Compound & Symmetry & lab value & Method & Remark & Result \\
\hline
Ca3TeSe2 & P-3m1 & - & r2SCAN+rVV10 & - & maximum phonon frequency 254 cm⁻¹; maximum longitudinal phonon frequency at the Gamma point 254 cm⁻¹; phonon band centre 145 cm⁻¹; T$_D$ derived from the average phonon frequency 277 K; largest phonon DOS gap 0 cm⁻¹; zero-point energy 26.9 meV per atom \\
Ge3 Hf5 & P6$_3$/mcm & - & r²SCAN & - & maximum phonon frequency 258 cm⁻¹; phonon band centre 148 cm⁻¹; T$_D$ derived from the average phonon frequency 284 K; largest phonon DOS gap 0 cm⁻¹; zero-point energy 27.5 meV per atom; specific heat capacity at constant volume c$_V$ (T = 298 K) 0.171 J g⁻¹ K⁻¹ \\
I3 La2 N1 & C2/m & - & r2SCAN+rVV10 & - & maximum phonon frequency 516 cm⁻¹; maximum longitudinal phonon frequency at the Gamma point 516 cm⁻¹; phonon band centre 141 cm⁻¹; T$_D$ derived from the average phonon frequency 271 K; largest phonon DOS gap 0 cm⁻¹; zero-point energy 26.3 meV per atom \\
Ag2GaAlSe4 & I-4 & - & r2SCAN+rVV10 & - & maximum phonon frequency 373 cm⁻¹; maximum longitudinal phonon frequency at the Gamma point 373 cm⁻¹; phonon band centre 156 cm⁻¹; T$_D$ derived from the average phonon frequency 300 K; largest phonon DOS gap 83 cm⁻¹; zero-point energy 29.1 meV per atom \\
Hg1 K4 Sb2 & R-3m & - & r2SCAN+rVV10 & - & maximum phonon frequency 203 cm⁻¹; maximum longitudinal phonon frequency at the Gamma point 203 cm⁻¹; phonon band centre 87 cm⁻¹; T$_D$ derived from the average phonon frequency 168 K; largest phonon DOS gap 32 cm⁻¹; zero-point energy 16.2 meV per atom \\
Au1 Cl1 F3 P1 & Pnma & - & r2SCAN+rVV10 & - & maximum phonon frequency 944 cm⁻¹; maximum longitudinal phonon frequency at the Gamma point 939 cm⁻¹; phonon band centre 313 cm⁻¹; T$_D$ derived from the average phonon frequency 600 K; largest phonon DOS gap 341 cm⁻¹; zero-point energy 58.1 meV per atom \\
ZrW2O8 & Pmn21 & ZrW2O8 (P213): Debye temperature = 311 K (calorimetric, low-temperature heat capacity) & r²SCAN & - & maximum phonon frequency 1043 cm⁻¹; phonon band centre 381 cm⁻¹; T$_D$ derived from the average phonon frequency 730 K; largest phonon DOS gap 301 cm⁻¹; zero-point energy 70.8 meV per atom; specific heat capacity at constant volume c$_V$ (T = 298 K) 0.347 J g⁻¹ K⁻¹ \\
Li2WO4 & R-3 & Debye temperature = 172 K (effective value from 183W recoil-free fraction, anhydrous, Mössbauer recoil-free fraction) & r²SCAN & - & maximum phonon frequency 958 cm⁻¹; phonon band centre 407 cm⁻¹; T$_D$ derived from the average phonon frequency 780 K; largest phonon DOS gap 289 cm⁻¹; zero-point energy 75.6 meV per atom; specific heat capacity at constant volume c$_V$ (T = 298 K) 0.480 J g⁻¹ K⁻¹ \\
Ge1 O1 & Pmn2$_1$ & - & r2SCAN+rVV10 & - & maximum phonon frequency 705 cm⁻¹; maximum longitudinal phonon frequency at the Gamma point 705 cm⁻¹; phonon band centre 293 cm⁻¹; T$_D$ derived from the average phonon frequency 562 K; largest phonon DOS gap 26 cm⁻¹; zero-point energy 54.5 meV per atom \\
Fe1 Ge1 Ta1 & Pnma & - & r²SCAN & - & maximum phonon frequency 319 cm⁻¹; phonon band centre 185 cm⁻¹; T$_D$ derived from the average phonon frequency 356 K; largest phonon DOS gap 0 cm⁻¹; zero-point energy 34.5 meV per atom; specific heat capacity at constant volume c$_V$ (T = 298 K) 0.224 J g⁻¹ K⁻¹ \\
Al1 Au1 Ti1 & F-43m & - & r²SCAN & - & maximum phonon frequency 334 cm⁻¹; phonon band centre 208 cm⁻¹; T$_D$ derived from the average phonon frequency 399 K; largest phonon DOS gap 47 cm⁻¹; zero-point energy 38.7 meV per atom; specific heat capacity at constant volume c$_V$ (T = 298 K) 0.250 J g⁻¹ K⁻¹ \\
L12-ordered Cu$_3$Ag & - & - & r²SCAN & - & maximum phonon frequency 237 cm⁻¹; phonon band centre 147 cm⁻¹; T$_D$ derived from the average phonon frequency 282 K; largest phonon DOS gap 0 cm⁻¹; zero-point energy 27.3 meV per atom; specific heat capacity at constant volume c$_V$ (T = 298 K) 0.319 J g⁻¹ K⁻¹ \\
Nb4 O6 Sr1 & P4/mmm & - & r²SCAN & may be too low, without LO-TO splitting & maximum phonon frequency 748 cm⁻¹ \\
O5 Pr2 Ti1 & Pnma & - & r²SCAN & - & maximum phonon frequency 863 cm⁻¹; maximum longitudinal phonon frequency at the Gamma point 863 cm⁻¹; phonon band centre 333 cm⁻¹; T$_D$ derived from the average phonon frequency 638 K; largest phonon DOS gap 63 cm⁻¹; zero-point energy 61.9 meV per atom \\
B4 O8 Th1 & C2/c & - & r²SCAN & - & maximum phonon frequency 1273 cm⁻¹; maximum longitudinal phonon frequency at the Gamma point 1273 cm⁻¹; phonon band centre 631 cm⁻¹; T$_D$ derived from the average phonon frequency 1211 K; largest phonon DOS gap 0 cm⁻¹; zero-point energy 117.4 meV per atom \\
Mn1 Ni2 O8 Pt1 & P2/m & - & r2SCAN+U & may be too low, without LO-TO splitting & maximum phonon frequency 707 cm⁻¹ \\
Gd3 O7 Sb1 & Cmcm & - & r²SCAN & - & maximum phonon frequency 770 cm⁻¹; phonon band centre 324 cm⁻¹; T$_D$ derived from the average phonon frequency 622 K; largest phonon DOS gap 7 cm⁻¹; zero-point energy 60.3 meV per atom; specific heat capacity at constant volume c$_V$ (T = 298 K) 0.309 J g⁻¹ K⁻¹ \\
In1 O1 & I4/mmm & - & r²SCAN & - & maximum phonon frequency 590 cm⁻¹; phonon band centre 281 cm⁻¹; T$_D$ derived from the average phonon frequency 538 K; largest phonon DOS gap 34 cm⁻¹; zero-point energy 52.2 meV per atom; specific heat capacity at constant volume c$_V$ (T = 298 K) 0.318 J g⁻¹ K⁻¹ \\
orthorhombic CoSe$_2$ & - & CoSe2 (phase not stated): Debye temperature = 340 K (single crystal, calorimetric) & r²SCAN & - & maximum phonon frequency 253 cm⁻¹; phonon band centre 177 cm⁻¹; T$_D$ derived from the average phonon frequency 339 K; largest phonon DOS gap 0 cm⁻¹; zero-point energy 32.9 meV per atom; specific heat capacity at constant volume c$_V$ (T = 298 K) 0.324 J g⁻¹ K⁻¹ \\
Ba3 N8 O6 P6 & P-3 & - & r²SCAN & - & maximum phonon frequency 1262 cm⁻¹; maximum longitudinal phonon frequency at the Gamma point 1262 cm⁻¹; phonon band centre 526 cm⁻¹; T$_D$ derived from the average phonon frequency 1009 K; largest phonon DOS gap 41 cm⁻¹; zero-point energy 97.8 meV per atom \\
C$_8$H$_{16}$Au$_2$N$_8$Zn & C2/m & - & r2SCAN+rVV10 & - & maximum phonon frequency 3518 cm⁻¹; maximum longitudinal phonon frequency at the Gamma point 3515 cm⁻¹; phonon band centre 1110 cm⁻¹; T$_D$ derived from the average phonon frequency 2129 K; largest phonon DOS gap 818 cm⁻¹; zero-point energy 206.4 meV per atom \\
La2 S5 Ti1 & Pnma & - & r²SCAN & - & maximum phonon frequency 358 cm⁻¹; maximum longitudinal phonon frequency at the Gamma point 358 cm⁻¹; phonon band centre 199 cm⁻¹; T$_D$ derived from the average phonon frequency 382 K; largest phonon DOS gap 0 cm⁻¹; zero-point energy 37.1 meV per atom \\
F5 V1 Y1 & C2/c & - & r2SCAN+U & - & maximum phonon frequency 626 cm⁻¹; maximum longitudinal phonon frequency at the Gamma point 626 cm⁻¹; phonon band centre 263 cm⁻¹; T$_D$ derived from the average phonon frequency 505 K; largest phonon DOS gap 0 cm⁻¹; zero-point energy 49.0 meV per atom \\
Ag1 S1 Se1 Y1 & P2$_1$ & - & r²SCAN & - & maximum phonon frequency 312 cm⁻¹; maximum longitudinal phonon frequency at the Gamma point 312 cm⁻¹; phonon band centre 142 cm⁻¹; T$_D$ derived from the average phonon frequency 272 K; largest phonon DOS gap 0 cm⁻¹; zero-point energy 26.4 meV per atom \\